First-principles data

With DFT (LDA), we obtain for Ti substituting for Ta (site 1 of 2) in 4Hc-TaSe2 [P63mc] (1 in 16) (remark: doubtful: the cells may differ in a second way, such as a distortion that only some of them made, so their differences needn't come from the stated change) an electronic density of states near the Fermi level (within about 0.4 eV) of 0.650 states/eV per atom.
With DFT (LDA), we obtain for Ti5Ir6Zn [Immm] an electronic density of states near the Fermi level (within about 0.4 eV) of 0.702 states/eV per atom.
Calculations on Cd_Ca in Ca2RhAgN [P4/mmm] (substitution level 1/12) with DFT (r2SCAN) yield an electronic density of states near the Fermi level (within about 0.4 eV) of 0.360 states/eV per atom.
With TM, we obtain for neutral As_Rh in ZrRhAs [P31m] (27-atom simulation cell) (remark: doubtful: the average over energy may be far from the value at the Fermi level itself, and can even change the other way) an electronic density of states near the Fermi level (within about 0.4 eV) of 0.522 states/eV per atom.
With DFT-PBEsol, we obtain for neutral O_i in Ag14InSn [P4/mmm] (32-atom simulation cell) an electronic density of states near the Fermi level (within about 0.4 eV) of 0.268 states/eV per atom.
With r2SCAN+rVV10, we obtain for Ir4Al2InSn3 [Pm] an electronic density of states near the Fermi level (within about 0.4 eV) of 0.293 states/eV per atom and an energy relative to the composition-weighted average of Ir4In3Sn3 and Ir4Al3Sn3 in their P2/m forms of -2.823 meV atom⁻¹.
Calculations on Li_W in WAl5 [P6322] (substitution level 1/8) with rev-vdW-DF2 yield an electronic density of states near the Fermi level (within about 0.4 eV) of 0.243 states/eV per atom.
Calculations on ScCu2Zn10 [P-1] with HISS yield an electronic density of states near the Fermi level (within about 0.4 eV) of 0.279 states/eV per atom.
With DFT-PBEsol, we obtain for a neutral Nb-on-Sc antisite in ScNb2Rh9 [P4/mmm] (48-atom cell) an electronic density of states near the Fermi level (within about 0.4 eV) of 0.741 states/eV per atom.
With hybrid DFT (HSE06), we obtain for Sb_Sn (site 3 of 3) in Sn3Ge4 [P-1] (substitution level 1/12) an electronic density of states near the Fermi level (within about 0.4 eV) of 0.142 states/eV per atom.
With DFT (LDA), we obtain for Li2NiCuO4 [P2/m] an electronic density of states near the Fermi level (within about 0.4 eV) of 0.199 states/eV per atom.
With rev-vdW-DF2, we obtain for a neutral Hf vacancy (site 2 of 4) in Hf4SSe5Te2 [P3m1] (36-atom cell) an electronic density of states near the Fermi level (within about 0.4 eV) of 0.176 states/eV per atom.
Calculations on Ta substituting for Nb (site 2 of 6) in Nb6WCN6 [P3m1] (5.56% Ta) with MS0 yield an electronic density of states near the Fermi level (within about 0.4 eV) of 0.138 states/eV per atom.
Calculations on Ti6Fe2Co3Ir [I4mm] with DFT (r2SCAN) (remark: doubtful) yield an electronic density of states near the Fermi level (within about 0.4 eV) of 0.558 states/eV per atom, a degree of spin polarisation around EF of 50.92 % and a maximum site-projected spin moment of 1.571 Bohr magnetons.
With DFT-PBEsol, we obtain for Pt4Ni3Ga [C2/m] an electronic density of states near the Fermi level (within about 0.4 eV) of 1.185 states/eV per atom, a degree of spin polarisation around EF of -31.58 % and a maximum site-projected spin moment of 0.643 Bohr magnetons.
Calculations on manganese ditelluride [Pa-3] with DFT (LDA) yield an electronic density of states near the Fermi level (within about 0.4 eV) of 1.036 states/eV per atom, a degree of spin polarisation around EF of -40.87 % and a maximum site-projected spin moment of 2.700 Bohr magnetons. Measurements on it find an ordered moment of 4.28 μB (for Mn, at 4 K).
With DFT-PBEsol, we obtain for neutral V_Cu (site 3 of 5) in AgCu9 [Cmmm] (50-atom simulation cell) an electronic density of states near the Fermi level (within about 0.4 eV) of 0.287 states/eV per atom.
Calculations on LaIr2B2N [I4/mmm] with hybrid DFT (HSE06) yield an electronic density of states near the Fermi level (within about 0.4 eV) of 0.113 states/eV per atom.
With r2SCAN+D3(BJ)-ATM, we obtain for neutral V_Ca in ordered CaMg0.5Zn1.5 [P63/mmc] (36-atom simulation cell) an electronic density of states near the Fermi level (within about 0.4 eV) of 0.509 states/eV per atom.
Calculations on neutral Nb_Zr in Zr2Nb2C3 [R-3m] (28-atom simulation cell) with r2SCAN+SOC yield an electronic density of states near the Fermi level (within about 0.4 eV) of 0.491 states/eV per atom.
With HISS, we obtain for neutral V_Mo (15-fold site) in Mo4Cr3 [P6/mmm] (28-atom simulation cell) an electronic density of states near the Fermi level (within about 0.4 eV) of 0.521 states/eV per atom.
Calculations on neutral V_La (15-fold site) in La3Cu3Al [P21/m] (28-atom simulation cell) with OFR2 yield an electronic density of states near the Fermi level (within about 0.4 eV) of 0.917 states/eV per atom.
Calculations on Ca2Cu4ZnGa3 [P-4m2] with hybrid DFT (HSE06) yield an electronic density of states near the Fermi level (within about 0.4 eV) of 0.381 states/eV per atom.
With BEEF-vdW, we obtain for Nb_Zr in YZrN2 [R-3m] (substitution level 1/7) an electronic density of states near the Fermi level (within about 0.4 eV) of 0.244 states/eV per atom.